orthorhombic ordered Mg₀.₂₅Cd₀.₅Zn₀.₂₅O (Amm2) was studied in PBE0@PBE, where its computed minimum direct band gap equals 2.570 eV. In experiments on unstrained SiO2 (P42/mnm), the optical gap is 8.75 eV (single crystal, 290 K, optical absorption threshold). Within HSE06+D3(BJ)-ATM, orthorhombic tridymite (SiO₂) (C222₁) (+1.5% uniaxial strain parallel to [010]) is found to have a computed minimum direct band gap of 7.345 eV. trigonal ordered InSe₀.₈₇₅S₀.₁₂₅ (P3m1) was studied in PBE+D3(BJ), where its computed minimum direct band gap equals 0.275 eV. Within HSE06@PBE, NaMgF3 (Pm-3m) is found to have a computed minimum direct band gap of 8.545 eV. Measurements on unstrained SnS (orthorhombic, Pnma) find a smallest direct gap of 1.3 eV (approximate). herzenbergite (SnS) (biaxial ε_∥ = -1.5%, (100) plane) was studied in DFT (LDA) (remark: doubtful), where its computed minimum direct band gap equals 0.785 eV. monoclinic ordered SnGe₁.₅Si₀.₅N₄ (C2) (biaxial ε_∥ = +2.4%, (001) plane) was studied in PBE+D3, where its computed minimum direct band gap equals 0.996 eV. monoclinic ordered Sn₀.₇₅Ge₀.₂₅O (C2/m) (1.5 GPa) was studied in GLLB-SC, where its computed minimum direct band gap equals 3.046 eV. Within GLLB-SC, tetragonal BaPbTi₂O₆ (I4mm) (biaxial ε_∥ = +1%, (110) plane) is found to have a computed minimum direct band gap of 4.052 eV. hafnon (HfSiO₄) was studied in DFT-PBEsol, where its computed minimum direct band gap equals 5.762 eV. SiGe (Pmma) (-2% biaxial strain in the (010) plane) was studied in GW (G0W0@PBE) (remark: doubtful: the step to a band edge, which was taken from another method's bands, may not hold here), where its computed minimum direct band gap equals 0.671 eV. tetragonal ordered Hf₀.₅Zr₀.₅O₂ (P4̄m2) was studied in hybrid DFT (HSE06), where its computed minimum direct band gap equals 5.991 eV. trigonal ordered Mg₀.₅Zn₀.₅Se (P3m1) was studied in HSE06@PBE, where its computed minimum direct band gap equals 2.475 eV. trigonal InAlBN₃ (P3m1) was studied in GW (G0W0@PBE), where its computed minimum direct band gap equals 1.946 eV. Within HSE06@PBE, monoclinic ZrSiC₂ (Cm) is found to have a computed minimum direct band gap of 0.937 eV. Li4NaF5 (I4/mmm) (on the lattice of Li4AgF5) was studied in hybrid DFT (HSE06), where its computed minimum direct band gap equals 9.092 eV. Experimentally, unstrained GeO2 (hexagonal, quartz type, P3121) has a band gap of 6.6 eV. alpha-quartz GeO₂ (+0.75% uniaxial strain parallel to [112̄0]) was studied in PW91, where its computed minimum direct band gap equals 3.193 eV. orthorhombic ordered SrZr₀.₅Hf₀.₅O₃ (Amm2) (2 GPa) was studied in GW (G0W0@PBE), where its computed minimum direct band gap equals 5.504 eV. trigonal Mg₂ZnO₃ (P3̄m1) was studied in PBEsol+U, where its computed minimum direct band gap equals 3.699 eV. NaBaHfBiO6 (F-43m) (-0.75% uniaxial strain along [110]) was studied in DFT-PBE, where its computed minimum direct band gap equals 1.257 eV. Within DFT (LDA), rhombohedral LiAsF₆ (R3̄) (biaxial ε_∥ = +1.6%, (0001) plane) is found to have a computed minimum direct band gap of 5.493 eV. Within DFT-PBE, rhombohedral SnSSe (R3m) (+0.8% uniaxial strain parallel to [11̄00]) is found to have a computed minimum direct band gap of 0.664 eV. Within DFT-PBE, orthorhombic MgAl₂O₄ (Imma) is found to have a computed minimum direct band gap of 4.554 eV. Within PBE0@PBE, a 2D form of GeSb₂SeTe₃ (+1.2% in-plane uniaxial strain perpendicular to the shortest lattice vector) is found to have a computed minimum direct band gap of 1.477 eV. ZrPtS4 (P2/m) (+3% uniaxial strain along [001], other dimensions held) was studied in GW (G0W0@PBE), where its computed minimum direct band gap equals 1.423 eV.